DFT results

Compound, Space group, System, Functional, Atomic volume [A^3/atom], experiment
AlMoNi6, P-6m2, at 2.5 GPa, DFT (PBEsol), 11.1, -
ordered PbS₀.₄Se₀.₆, R-3m, -, DFT (PBE), 28.8, -
MnGa₄, Im-3m, +1.2% biaxial strain in the (001) plane, DFT (PBEsol), 17.1, -
TaZrTi₂Si₄, Pm, -, MACE-MPA-0 (machine-learned potential), 15.7, -
cesium sodium lanthanum chloride (Cs₂NaLaCl₆), P4/mmm, at 8 GPa, DFT-LDA, 25.7, -
tungsten sulfide selenide (WSeS), P-3m1, -, rev-vdW-DF2, 19.2, -
Al₅N₂P₂As, Cm, -, DFT (PBE), 16.4, -
In₂AlAsSb₂, P3m1, -, DFT-LDA, 29.6, -
Mg2Zn3O5, Imm2, -0.5% biaxial strain in the (001) plane, DFT (PBEsol), 11.8, -
NiAs-type ferrous telluride, -, +0.5% uniaxial strain along [0001], DFT (PBEsol), 17.4, unstrained FeTe (P63/mmc): volume 17.67 Å³/atom (diffraction)
Ga₃SbAs₂, P3m1, -, PBEsol+D3(BJ), 24.4, -
NbMoCN, P3m1, -, DFT (PBE), 10.9, -
Mg, C2/m, -, DFT (PBE), 22.8, Mg (P63/mmc): volume 23.79 Å³/atom (diffraction)
MgZn3O4, P3m1, -, SevenNet-0 (machine-learned potential), 12.4, -
magnesite (MgCO3), R-3c, -, DFT (PBEsol), 9.3, volume 9.31 Å³/atom (diffraction)
half-Heusler TiPtGe, F-43m, -, rSCAN, 17.5, -
SnSi7C4Ge4, P3m1, -, GFN1-xTB (tight binding), 16.9, -
ordered In₀.₅Al₁.₅O₃, R3, -, vdW-DF, 10.0, -
HfZr3C4, C2/m, -, SevenNet-l3i5 (machine-learned potential), 13.0, -
trilithium antimonide (Li₃Sb), Fm-3m, -, DFT (r2SCAN), 17.6, volume 17.64 Å³/atom (diffraction)
TlTi5S8, C2/m, -, DFT (PBEsol), 17.8, -
elemental rhodium (Rh), Fm-3m, -, CHGNet 0.3.0 (machine-learned potential), 14.2, volume 13.75 Å³/atom (diffraction)
titanium(I) fluoride (TiF), Fm-3m, at 10 GPa, MACE-MPA-0 (machine-learned potential), 10.4, -
TlGaSeTe, Pm, -, DFT-LDA, 27.0, -